First-principles data

- Sn6S5Se in Amm2: DFT (PBEsol) V/N 23.5 Å^3/atom
- HfSi2C3 in P3m1: DFT-LDA enthalpy of formation -0.07 eV per atom
- CdSnO2 in P4mm: PBE+D3(BJ) (remark: doubtful) hole eff. mass (directional harmonic avg.) 0.589 m_e
- ZnPbSi in P63/mmc: DFT (PBE) (remark: doubtful) N(E) within ~0.2 eV of EF 0.498 states/eV per atom
- Co2Pt2GeSi3 in Pm: SevenNet-l3i5 (machine-learned potential) compression modulus 165 GPa
- Ga2B3P5 in Imm2, +2.4% [001] uniaxial strain: PET-OMAD-S+D3(BJ) (machine-learned potential) energy difference ΔE with respect to the unstrained lattice 4.982 meV/atom, uniaxial stress (+ tensile, − compressive) 4.680 GPa
- calcium bromide chloride in P2/m, (001) biaxial strain, ε = +1.2%: PBE+D3(BJ) electron effective mass 0.80 m_e
- CoCu2Al in R-3m: DFT (PBE) N(E) within ~0.2 eV of EF 0.623 states/eV per atom, average Fermi velocity 3.839 10⁵ m/s, DOS spin polarization near EF -40.68 %, maximum local spin moment 1.723 μ_B
- PtCuNi in F-43m: PET-OMat-S (machine-learned potential) (remark: without LO-TO splitting) highest phonon wavenumber at q = 0 (without LO–TO splitting) 259 1/cm
- cubic barium titanium oxide in Pm-3m: r²SCAN+rVV10 V/N 12.6 Å^3/atom [measured: volume 12.86 Å³/atom (diffraction)]
- InAsO4 in Cmcm: DFT-LDA (remark: doubtful) mean distance to the closest neighbouring atom 1.749 Å, mean As-site bond distance (CN = 4) 1.690 Å
- Ag4Bi in Ccce, at a pressure of 1 GPa: PET-MAD-S 1.6 (machine-learned potential) V/N 21.1 Å^3/atom
- NbMo3S7Se in P3m1: rSCAN computed energy band gap 0.00 eV
- Ag2TaNbO6 in R-3: DFT (PBEsol) hole eff. mass (directional harmonic avg.) 1.684 m_e
- TiSSe, 2D sheet: DFT (PBEsol) min. optical phonon freq. at Γ (imag. as negative) 127.1 1/cm
- WTiS2Te2, 2D sheet: DFT-LDA N(E) within ~0.2 eV of EF 0.717 states/eV per atom
- NbZr2O6 in Immm, -2.4% biaxial strain in the (001) plane: PET-MAD-S 1.6 (machine-learned potential) energy difference ΔE with respect to the unstrained lattice 19.41 meV/atom, average of the two in-plane principal stresses (tension taken as positive) -12.46 GPa
- Si5GeN8 in Pm, +1.5% [100] uniaxial strain: DFT (PBEsol) d_max from N to its first coordination shell 1.850 Å, mean transverse strain ε_trans -0.407 %
- Sr3Bi2O8 in R-3m: WC enthalpy of formation -1.74 eV per atom
- Ge2Bi2Te5 in Cm, -1% biaxial strain in the (010) plane: PET-OMAD-S (machine-learned potential) V/N 30.7 Å^3/atom
- sodium iron arsenide in P4/nmm, (001) biaxial strain, ε = -1.2%: DFT (PBEsol) (001) out-of-plane strain 1.274 %
- LiAg2 in P-3m1: PBEsol+D3(BJ) N(E) within ~0.2 eV of EF 0.278 states/eV per atom, average Fermi velocity 11.24 10⁵ m/s
- rock-salt zirconium monocarbide in Fm-3m: optB88-vdW V/N 13.1 Å^3/atom [measured: volume 12.98 Å³/atom (298 K, diffraction)]
- Fe4GeSi3 in R3, (0001) biaxial strain, ε = +1%: DFT (PBEsol) (0001) out-of-plane strain -0.609 %
- HfZrH4 in R-3m: r2SCAN meta-GGA N(E) within ~0.4 eV of EF 0.262 states/eV per atom
- Cr2Fe3O8 in Cmce: r2SCAN meta-GGA maximum local spin moment 3.990 μ_B
- HfSi4C3Ge2 in P3m1: DFT (PBEsol) computed energy band gap 0.00 eV
- ruthenium oxide in P4_2/mnm, (001) biaxial strain, ε = -2.4%: r2SCAN meta-GGA lattice parameter a 4.375 Å, unit-cell parameter c 3.167 Å, ρ 7.292 g/cm^3, mean distance to the closest neighbouring atom 1.904 Å, d_min(O–first shell) 1.904 Å, d_max from O to its first coordination shell 1.980 Å [measured: unstrained RuO2 (tetragonal, P42/mnm): a = 4.51, c = 3.11 Å, density 6.97 g/cm³ (298 K)]
- disodium sulfide in P6_3/mmc: HSE03 computed lowest direct bandgap 2.561 eV
- PtPdSe2S2 in P21, -1.5% uniaxial strain along [100]: rev-vdW-DF2 energy difference ΔE with respect to the unstrained lattice 1.982 meV/atom, uniaxial stress (+ tensile, − compressive) -2.002 GPa
- TiSiP2I2 in Pm, at a pressure of 0.5 GPa: r2SCAN meta-GGA N(E) within ~0.2 eV of EF 0.246 states/eV per atom
- Mo6NiS8 in R-3: PET-OMat-S (machine-learned potential) V/N 17.8 Å^3/atom